Calculated properties

formula	symmetry	method	remark	result	lab value
ditantalum nitride (Ta₂N)	#58	PBE	-	net magnetic moment 0.0 μB per atom	-
ordered Hg₀.₅Cd₀.₅S	#122	r²SCAN+rVV10	-	bulk modulus 62 GPa	-
Pt₂InSn	#187	r2SCAN	-	calculated band gap 0.0 eV	-
NiVO₃	#2	r²SCAN+U	-	formation energy -1.9 eV per atom	-
Ba4OSeI4	I222	r2SCAN	-	net magnetic moment 0.0 μB per atom	-
NaBeN	#194	HSE06	-	calculated least direct gap 2.34 eV	-
monoclinic copper(II) fluoride	#14	r²SCAN+D4	-	largest atomic moment 0.74 μB; magnetisation 0.00 T; lead of parallel spins over the best other order -26 meV per magnetic atom	ordered moment = 0.75 μB (for Cu, at 1.9 K, by neutron diffraction, on a powder)
LiLuOF₂	#63	HSE06	-	calculated least direct gap 6.64 eV	-
KSrCl₃	#161	r²SCAN+rVV10	-	volume 32 Å³ per atom	-
Cs₃Au₃Sb₂	#166	r2SCAN	without LO-TO splitting	highest zone-center phonon frequency 182 cm⁻¹	-
LaAcBiI₅	#12	r²SCAN+rVV10	-	volume 40 Å³ per atom	-
TiTc2O6	P-31m	HSE06	-	calculated least direct gap 2.51 eV; density 6.01 g/cm³	-
Ba₂Pt₃	#194	r²SCAN+rVV10	-	volume 25 Å³ per atom	-
Tl₂NiMnCl₆	#127	r²SCAN+U	-	net magnetic moment 0.0 μB per atom	-
Tm6MnBi2	P-62m	r2SCAN	-	bulk modulus 59 GPa	-
LiSiO	#164	HSE06	-	calculated band gap 0.0 eV	-
LaNiAs	#194	r2SCAN	-	density 7.34 g/cm³; energy above competing phases 47 meV/atom; cohesive energy 5.00 eV/atom; states at Fermi level 0.31 per eV per atom	-
CeMo2O7	P21/m	r²SCAN+U	-	net magnetic moment 0.0 μB per atom	-
Ce₂Ti₃Ge₄	#14	PBE	-	net magnetic moment 0.0 μB per atom	-
ZnCo₂MnO₄	#6	r²SCAN+U+rVV10	-	density 5.17 g/cm³; energy above competing phases 34 meV/atom	-
NaMn₂SbTe	#156	r²SCAN+rVV10	-	formation energy -0.5 eV per atom	-
Cs₂NiSbAs	#40	r2SCAN	-	net magnetic moment 0.0 μB per atom	-
NaZnZr2F11	C2/m	PBE	-	density 3.59 g/cm³; energy above competing phases -11 meV/atom; cohesive energy 5.17 eV/atom	-
Mn₂Cu₃ZnAl₂	#115	r2SCAN	-	net magnetic moment 1.0 μB per atom	-
CoCrAs₂S₂	#4	r2SCAN	-	net magnetic moment 0.5 μB per atom	-
Yb₃TlC	#221	r2SCAN	-	net magnetic moment 0.4 μB per atom	-
perovskite NaOsO₃	-	r2SCAN	-	density 8.03 g/cm³; energy above competing phases 7 meV/atom; cohesive energy 4.98 eV/atom	-
Na₂CdAl₂Te₅	#5	HSEsol	-	formation energy -0.7 eV per atom	-
KNi4Te2Se2	I4/mmm	r2SCAN	-	formation energy -0.4 eV per atom	-
CsRbMgGe4	F-43m	r2SCAN	-	volume 32 Å³ per atom	-
potassium aluminate (KAlO₂)	#92	r2SCAN	-	density 2.79 g/cm³; energy above competing phases 8 meV/atom; cohesive energy 5.33 eV/atom	-
RhCu₂	#164	linear response in PBEsol	-	electron-phonon coupling λ 0.26	-